Calculated properties

PET-OMat-S (machine-learned potential) gives CaH$_2$ (#136) an atomic volume of 15.8 Å³ per atom. Experimentally, CaH2 (Pnma) has a volume of 12.25 Å³/atom (150 K, diffraction). WC predicts that HfTiV$_2$O$_8$ (#71) has a net spin moment of 0.17 μB per atom. DFT-PBE gives Mg$_{10}$AlIn$_3$ (#8) a mean In–neighbor distance (10 nearest neighbors) of 3.065 Å and a mean Al–neighbor distance (10 nearest neighbors) of 2.990 Å. DFT-PBE predicts that MgCdSe$_2$(11-20) (#156) (8.6 Å thick film) has a surface energy per unit area of 0.31 J/m^2. GW (G₀W₀@PBE) gives CsTlTiF$_6$ (#156) a computed bandgap of 7.82 eV. DFT-PBEsol gives Hf6TaWC8 (I4/mmm) a formation energy of -0.83 eV/atom. DFT-PBE predicts that a neutral In monovacancy (site 2 of 3) in In$_3$GaN$_4$ (#156) (32 atoms/cell) has an average outward movement of the atoms coordinating the defect site of 0.186 Å and a maximum host-atom displacement Δr$_{max}$ of 0.312 Å. DFT-PBE gives Ge substituting for Bi (site 1 of 2) in ScBi2AlO6 (R3) (1 in 6) a total magnetization of the cell of 0.999 μB and a highest spin magnetic moment among all atomic sites of 0.297 μB.